At the PBE0-1/3 level, Zr3VHfS10 (space group P3m1) shows a magnetic moment of 0.07 Bohr magnetons per atom. At the hybrid DFT (HSE06) level, NaBa2Fe2N3 (space group C2/c) shows a magnetic moment of 0.00 Bohr magnetons per atom. At the optB88-vdW level, NiCoFe5 (space group Cm) ((100) in-plane biaxial strain of -4.5%) shows a magnetic moment of 2.19 Bohr magnetons per atom. According to v2-sregTM, Ni6FeGe (space group P4/mmm) has a magnetic moment of 0.72 Bohr magnetons per atom. At the SCAN level, CrFCl2 (space group Immm) ((001) in-plane biaxial strain of +2%) shows a magnetic moment of 0.75 Bohr magnetons per atom. At the DFT (r2SCAN) level, pyrochlore V2Y2O7 shows a magnetic moment of 0.18 Bohr magnetons per atom. According to SOGGA, Al2Cr (space group Pnma) (ferromagnetically ordered) has a magnetic moment of 0.50 Bohr magnetons per atom. At the r2SCAN+rVV10 level, B2 CoSi shows a magnetic moment of 0.46 Bohr magnetons per atom. According to hybrid DFT (HSE06), CaNiO2 (space group P4/mmm) (at 4 GPa) (remark: doubtful) has a magnetic moment of 0.00 Bohr magnetons per atom. According to r2SCAN+rVV10, A-site-ordered perovskite Cu3Cr4YO12 (remark: doubtful) has a magnetic moment of 0.30 Bohr magnetons per atom. At the hybrid DFT (HSE06) level, WCr4C4N (space group R-3m) shows a magnetic moment of 0.91 Bohr magnetons per atom. According to rVV10, CuPt4CoRu2 (space group P4/mmm) (under biaxial strain of -1.5% in the (001) plane, other dimensions fixed) has a magnetic moment of 0.53 Bohr magnetons per atom. According to DFT (r2SCAN), Ni3Pt3Co (space group Imm2) has a magnetic moment of 0.78 Bohr magnetons per atom. At the DFT (r2SCAN) level, CoIr2Sc (space group P4/mmm) shows a magnetic moment of 0.61 Bohr magnetons per atom. According to hybrid DFT (HSE06), UNa2S3 (space group C2/m) has a magnetic moment of 0.33 Bohr magnetons per atom. According to DFT (LDA), RuInO4 (space group P21/c) has a magnetic moment of 0.10 Bohr magnetons per atom. According to HSEsol, MgPt2Ni (space group P4/mmm) (spins alternating (100) planes) has a magnetic moment of 0.00 Bohr magnetons per atom. At the DFT (r2SCAN) level, alpha-MoNiO4 shows a magnetic moment of 0.33 Bohr magnetons per atom. At the hybrid DFT (HSE06) level, BiUTe (space group P4/nmm) ((001) in-plane biaxial strain of +3%) shows a magnetic moment of 0.94 Bohr magnetons per atom. Measurements on unstrained BiUTe (P4/nmm) find a saturation moment per atom of 0.7333 μB (single crystal, along c, 2 K, VSM magnetisation against field). According to hybrid DFT (HSE06), Co5Ir (space group P-62m) has a magnetic moment of 1.77 Bohr magnetons per atom. At the rMGGAC level, PtCo7 (space group Fm-3m) ((001) in-plane biaxial strain of +3%) (remark: doubtful: the cells may be in different spin or electronic states, so their differences needn't come from the stated change) shows a magnetic moment of 1.72 Bohr magnetons per atom. At the DFT (r2SCAN) level, AlB2-type MnB2 (space group P6/mmm) (remark: not the ground state) shows a magnetic moment of 0.95 Bohr magnetons per atom. In experiments on MnB2 (P6/mmm), the saturation moment per atom is 0.0833 μB (AlB2 type, bulk magnetic measurements). According to DFT (r2SCAN), Pt4FeZr (space group F-43m) has a magnetic moment of 0.51 Bohr magnetons per atom. At the OFR2 level, Ga4Cu8Mn2TiHf (space group I4/mmm) shows a magnetic moment of 0.51 Bohr magnetons per atom. At the LC-ωPBE level, CuSO4 (space group C2/c) shows a magnetic moment of 0.17 Bohr magnetons per atom. At the HSEsol level, Ni3Cd (space group Pmm2) shows a magnetic moment of 0.52 Bohr magnetons per atom. According to LAK, Fe2YBaO5 (space group P4/mmm) (remark: not the ground state) has a magnetic moment of 1.00 Bohr magnetons per atom. At the DFT (r2SCAN) level, Fe2Rh2Pd3 (space group R3m) shows a magnetic moment of 1.24 Bohr magnetons per atom. At the DFT-PBEsol level, Pd3Pt2Fe3 (space group P-4m2) (at the lattice parameters of Fe3Pt2Ni3) shows a magnetic moment of 1.18 Bohr magnetons per atom. At the hybrid DFT (HSE06) level, AlRhPu (space group P-62m) (remark: not the ground state; doubtful: it relaxed to a cell whose proportions differ from the given one's by over 8%) shows a magnetic moment of 1.78 Bohr magnetons per atom. At the vdW-DF-C09 level, Sn2VSe6 (space group C2/m) (uniaxial [010] strain of +3%) shows a magnetic moment of 0.13 Bohr magnetons per atom. At the DFT (r2SCAN) level, CrMn2GeS6 (space group R3) (uniaxial [0001] strain of +4.5%) shows a magnetic moment of 1.01 Bohr magnetons per atom.